Compound	Symmetry	System	Theory	Remark	Result	experimental value
Ba2 Bi1 Nb1 O6	C2/m, no. 12	-	HSE06	-	calculated band gap 3.1 eV	Ba2 Bi1 Nb1 O6 (double perovskite, R-3): band gap 2.8 eV (film, 300 K, UV-vis-NIR absorption)
Al1 Ca1 Ga1 Ir1	C2/m, no. 12	-	vdW-DF-cx	-	density of states within about 0.2 eV of the Fermi level 0.475 states/eV per atom	-
MoNiB2	Pnma	-	MACE-MPA-0 (machine-learned potential)	-	bulk modulus 260 GPa	-
Ca2 Sb3 Sr3	P63/mcm, no. 193	Ba-on-Ca substitution, 1/8 substitution	PBEsol	-	density of states within about 0.4 eV of the Fermi level 0.353 states/eV per atom	-
Mg2 Mn1 Rh3	P4/mmm, no. 123	-	PBEsol+DMFT	-	largest lasting moment of a d shell in the paramagnet 3.749 μB; largest instantaneous moment of a d shell 3.887 μB	-
wolframite-type scandium tantalate	-	(110) surface, 7.3 Å slab	PBEsol	-	electron affinity 3.3 eV	-
Pt2BiSbSe2	Pm	-	LDA	doubtful: the average over energy may be far from the value at the Fermi level itself, and can even change the other way	density of states within about 0.4 eV of the Fermi level 0.439 states/eV per atom	-
Co3 Mn1	P-6m2, no. 187	neutral Mn vacancy defect, 36-atom supercell	r²SCAN	-	density of states within about 0.4 eV of the Fermi level 0.904 states/eV per atom; spin polarisation near the Fermi level -68.50 %; largest spin moment on one atom 3.575 μB	-
KGeF3	P21/m	neutral K interstitial, 30-atom cell	r²SCAN	-	net spin moment of the cell 0.999 μB; largest spin moment on one atom 0.081 μB	-
SrB2C2	I4/mcm	-	HSE06	-	calculated band gap 0.9 eV	-
Pd3C	P6322	-	PBEsol	-	bulk modulus 213 GPa	-
Bi3 S4 Sb3 Te5	P1, no. 1	two-dimensional (2D) nanosheet, layer number N = 1	LDA	-	hole mass (harmonic mean over directions) 0.330 m_e	-
Bi1 O8 Sb1 Sc2	Cmmm, no. 65	(010) surface, 10.4 Å slab	r2SCAN+D3(BJ)-ATM	-	ionization potential 7.6 eV	-
Ga1 Ti1	P-1, no. 2	neutral H in an interstitial position, 32-atom supercell, Ti-rich conditions	r2SCAN+SOC	doubtful: it includes the strain energy of another functional's geometry	formation energy -0.5 eV	-
Ba1 Ca1 Sb2 Zn1	Cmc21, no. 36	neutral Zn vacancy defect, 30-atom host supercell, chemical potentials taken from the elemental phases	PET-OMAD-S (machine-learned potential)	-	formation energy 1.6 eV	-
Mo1 S1 Se3 W1	Pmm2, no. 25	Sb-on-S substitution, 1/8 substitution	rVV10	doubtful	net spin moment of the cell 0.224 μB; largest spin moment on one atom 0.038 μB	-
La4SbSe2S	Imma	neutral Sb-on-S antisite, 32-atom cell	WC	-	density of states within about 0.4 eV of the Fermi level 0.513 states/eV per atom	-
Cd1 F6 Li1 Rb2	Fm-3m, no. 225	Na-on-Li substitution, 1/4 substitution	r²SCAN	-	substitution energy 0.4 eV	-
In5 Pt1 Y3	P31m, no. 157	-	r2SCAN+rVV10	-	density of states within about 0.4 eV of the Fermi level 0.276 states/eV per atom	-
Cu3 La2 Ni4 Pd3	Cmmm, no. 65	-	vdW-DF-C09	-	density of states within about 0.4 eV of the Fermi level 0.817 states/eV per atom	-
Al3 Si2 Y2	C2/m, no. 12	-	r²SCAN	-	lattice constant a 10.17 Å; lattice constant b 4.044 Å; lattice constant c 6.605 Å	a = 10.22, b = 4.035, c = 6.617 Å (X-ray diffraction, on the paper's own axes)
Al1 Au3 Pd1	C2/m, no. 12	neutral Pd-on-Au antisite defect (next to 1 Al, 7 Au and 4 Pd), 30-atom supercell	HSE06	-	density of states within about 0.4 eV of the Fermi level 0.260 states/eV per atom	-
ordered In0.5Ga0.5As	R-3m, no. 166	Tl-on-Ga substitution, 1/7 substitution	LDA	-	density of states within about 0.4 eV of the Fermi level 0.509 states/eV per atom	-
SrLaZn2Si2	P-3m1	(11-20) surface, 10.5 Å film	HSE06	-	density of states within about 0.2 eV of the Fermi level 0.401 states/eV per atom	-
C1 Hf2 Sb1	P63/mmc, no. 194	neutral Hf-on-Sb antisite defect, 32-atom host supercell, chemical potentials taken from the elemental phases	HSE06	doubtful: it includes the strain energy of another functional's geometry	formation energy 2.6 eV	-
Cl6 Hg1 Ir1	C2, no. 5	two-dimensional (2D) nanosheet, 2 layers thick	vdW-DF-cx	-	spin polarisation near the Fermi level -12.32 %; largest spin moment on one atom 0.170 μB	-
HfNbTi2O8	C222	neutral O interstitial, 36-atom cell	PBEsol	-	density of states within about 0.4 eV of the Fermi level 0.330 states/eV per atom; net spin moment of the cell 0.000 μB; largest spin moment on one atom 0.000 μB	-
Ca3Hf2TaN6	C2/m	Zr substituting for Hf, 1 in 6	r²SCAN	doubtful	substitution energy 0.2 eV	-
Ge7 S3 Se4	Cm, no. 8	-	PBEsol	-	lattice constant a 6.671 Å; lattice constant b 3.851 Å; lattice constant c 22.79 Å	-
tantalum disilicide (TaSi2)	P3212, no. 153	Cr-on-Si substitution, 1/18 substitution	r²SCAN	-	substitution energy 1.7 eV	-
Ni5 Ti3	P4/mmm, no. 123	(110) surface, 6.5 Å slab	r²SCAN	-	mean distance to the nearest neighbour 2.419 Å; distance between the film's outermost nuclei 4.400 Å; shortest distance between two atoms 2.342 Å	-
La3GeS2	P-3m1	-	optPBE-vdW	-	density of states within about 0.4 eV of the Fermi level 0.551 states/eV per atom	-